DFT results

According to LDA, half-Heusler YNiBi (at 2 GPa) (remark: doubtful: the gap is so narrow that the bands may be inverted) has a direction-averaged hole mass mh (harmonic mean) of 0.214 mₑ. Measurements on YNiBi (F-43m) at ambient pressure find a hole mass of 0.4 m_e (powder, 300 K, density-of-states mass from Seebeck and Hall data).